DFT results

[DFT-r2SCAN] Zr15MoO32 (P1): E_form = -3.62 eV/atom
[r2SCAN+rVV10] Ca₃Hg (Pnma, no. 62): E_form = -0.34 eV/atom; vs measured: formation enthalpy -118 kJ/mol (298 K, Knudsen effusion mass spectrometry)
[DFT-r2SCAN] Ca₄Zr₄SnGe₇O₂₈ (P1, no. 1): E_form = -2.66 eV/atom
[DFT-r2SCAN] Sr3CoGaO6 (R-3c), no spin: E_form = -2.49 eV/atom
[DFT-r2SCAN] Sc₂Ir₅GaB₂ (P4/mbm, no. 127): E_form = -0.91 eV/atom
[DFT-r2SCAN] ZrCoSn (P6̄2m, no. 189): E_form = -0.44 eV/atom
[r2SCAN+rVV10] In₁₅WSe₁₆S₈ (Cm, no. 8): E_form = -0.54 eV/atom
[DFT-r2SCAN] Li3AlH6 (R-3): E_form = -0.34 eV/atom; vs measured: formation enthalpy -298.5 kJ/mol (least negative of the experimental literature values in a review)
[DFT-r2SCAN] La28Pd11Ge (Cm): E_form = -0.54 eV/atom
[r2SCAN+rVV10] Mg₂Cu₃Zn (P3̄m1, no. 164): E_form = -0.06 eV/atom
[DFT-r2SCAN] Pd₅PbSe₂ (I4/mmm, no. 139): E_form = -0.32 eV/atom
[r2SCAN+rVV10] Nd₆Ge₃Se₁₄ (P3, no. 143): E_form = -1.57 eV/atom
[r2SCAN+rVV10] Sc₃Rh (P6₃/mmc, no. 194), no spin: E_form = -0.37 eV/atom
[r2SCAN+U] Cu₁₆Cd₇FeO₃₂ (I4̄, no. 82): E_form = -0.85 eV/atom
[r2SCAN+rVV10] Nd₂NiSb₄ (P4̄m2, no. 115): E_form = -0.91 eV/atom
[DFT-r2SCAN] CaHoGaO4 (Pnma): E_form = -3.12 eV/atom
[DFT-r2SCAN] Zr₃CdC₂ (P6₃/mmc, no. 194): E_form = -0.78 eV/atom
[DFT-HSE06] Fe₂Ge₃O₈ (C2/m, no. 12): E_form = -1.66 eV/atom
[r2SCAN+rVV10] NdSI (R3̄m, no. 166): E_form = -2.09 eV/atom
[DFT-r2SCAN] Sc₂SnC MAX phase: E_form = -0.79 eV/atom
[DFT-r2SCAN] BiMg₂O₄ (Fd3̄m, no. 227): E_form = -2.11 eV/atom
[r2SCAN+rVV10] Pb₂₄NiSn₇Te₃₂ (R3m, no. 160): E_form = -0.41 eV/atom
[DFT-r2SCAN] ordered Hf₀.₂₅Zr₀.₇₅C (Pm3̄m, no. 221): E_form = -1.02 eV/atom
[r2SCAN+rVV10] SrSn₃S₄ (Pm, no. 6): E_form = -0.98 eV/atom